AlBN2 (space group Pmn2_1, no. 31) by PBEsol → mass per unit volume 3.416 g/cm^3, average nearest-neighbour interatomic distance 1.636 Å, cell parameter a 2.821 Å, cell length b 5.042 Å, length of lattice vector c 4.499 Å, Al-site bond length averaged over the 4 nearest neighbours 1.851 Å
WMoSSe3 (space group P3m1, no. 156) by rev-vdW-DF2 → mass per unit volume 7.640 g/cm^3, average nearest-neighbour interatomic distance 2.502 Å, cell parameter a 3.269 Å, length of lattice vector c 12.89 Å, Mo-site bond length averaged over the 6 nearest neighbours 2.483 Å
Sn3TiO8 (space group C222, no. 21) by PBE → mass per unit volume 5.392 g/cm^3, average nearest-neighbour interatomic distance 2.022 Å, cell parameter a 5.615 Å, cell length b 10.39 Å, length of lattice vector c 5.619 Å, Sn-site bond length averaged over the 6 nearest neighbours 2.086 Å
Au3AgC8 (space group Amm2, no. 38) by rev-vdW-DF2 → mass per unit volume 8.582 g/cm^3, average nearest-neighbour interatomic distance 1.937 Å, cell parameter a 8.039 Å, cell length b 3.338 Å, length of lattice vector c 11.46 Å, C-site bond distance averaged over the first neighbor shell 2.034 Å
PtTaS2Se2 (space group C2/m, no. 12) by r2SCAN+rVV10 → mass per unit volume 7.633 g/cm^3, average nearest-neighbour interatomic distance 2.470 Å, cell parameter a 13.21 Å, cell length b 3.571 Å, length of lattice vector c 6.112 Å, β (conventional cell) 115.5 °
AlGa2Sb3 (space group I-4m2, no. 119) by PBEsol → mass per unit volume 5.102 g/cm^3, average nearest-neighbour interatomic distance 2.653 Å, cell parameter a 4.341 Å, length of lattice vector c 18.37 Å, Sb-site bond length averaged over the 4 nearest neighbours 2.656 Å
BiSe2 (bismuth diselenide) (space group Pa-3, no. 205) by PBE+D3(BJ) → mass per unit volume 7.125 g/cm^3, average nearest-neighbour interatomic distance 2.888 Å, cell parameter a 6.993 Å, smallest separation between any bismuth atom and another atom 2.914 Å
Sn4SSeTe2 (space group Pm) by rev-vdW-DF2 → mass per unit volume 5.986 g/cm^3, average nearest-neighbour interatomic distance 2.838 Å, cell parameter a 4.627 Å, cell length b 4.284 Å, length of lattice vector c 11.77 Å, β (conventional cell) 90.29 °
SnMgPb3S5 (space group I4mm, no. 107) by PBEsol → mass per unit volume 6.380 g/cm^3, average nearest-neighbour interatomic distance 2.697 Å, cell parameter a 4.095 Å, length of lattice vector c 28.71 Å, Mg-site bond length averaged over the 6 nearest neighbours 2.769 Å
ScCl2 (scandium dichloride) (space group Fm-3m, no. 225) by PBEsol → mass per unit volume 3.127 g/cm^3, average nearest-neighbour interatomic distance 2.713 Å, cell parameter a 6.266 Å, Cl-site bond length averaged over the 4 nearest neighbours 2.713 Å
SnS2 (tin disulfide) (space group Fd-3m, no. 227), biaxially strained by +0.5% in the (001) plane by PBE → mass per unit volume 4.113 g/cm^3, average nearest-neighbour interatomic distance 2.599 Å, shortest S–neighbor distance in the first coordination shell 2.599 Å, d_max from S to its first coordination shell 2.608 Å, ε⊥ (normal to the (001) plane) -0.446 %; vs experiment: unstrained SnS2 (P-3m1): density = 4.5 g/cm³ (288 to 298 K)
TiGeO4 (space group Pmmm) by PBE → mass per unit volume 4.978 g/cm^3, average nearest-neighbour interatomic distance 1.930 Å, cell parameter a 2.928 Å, cell length b 6.481 Å, length of lattice vector c 6.485 Å, Ti-site bond length averaged over the 6 nearest neighbours 1.960 Å
CuCrO2 (space group R-3m) by PBE → mass per unit volume 5.472 g/cm^3, average nearest-neighbour interatomic distance 1.894 Å, cell parameter a 3.009 Å, length of lattice vector c 17.13 Å, Cu-site bond length averaged over the 2 nearest neighbours 1.858 Å; vs experiment: a = 2.977, c = 17.111 Å (delafossite 3R, 300 K, hexagonal setting, powder XRD)
B1 lithium hydride by PBEsol → mass per unit volume 0.842 g/cm^3, average nearest-neighbour interatomic distance 1.986 Å, cell parameter a 3.973 Å, Li-site bond length averaged over the 6 nearest neighbours 1.986 Å; vs experiment: density = 783 kg/m³, or 0.783 g/cm³ (298 K, 7Li isotope), a = 4.085 Å (rock salt, X-ray diffraction)
FeSe (iron selenide) (space group P4/nmm, no. 129) by r2SCAN+rVV10 (remark: not the ground state; doubtful) → mass per unit volume 6.173 g/cm^3, average nearest-neighbour interatomic distance 2.280 Å, cell parameter a 3.641 Å, length of lattice vector c 5.472 Å, Fe-site bond length averaged over the 8 nearest neighbours 2.427 Å; vs experiment: density = 6.7 g/cm³ (300 K), a = 3.771, c = 5.52 Å (tetragonal P4/nmm, single crystal, 300 K, X-ray diffraction)
Zr2CN (space group Pnnm) by r²SCAN → mass per unit volume 6.877 g/cm^3, average nearest-neighbour interatomic distance 2.315 Å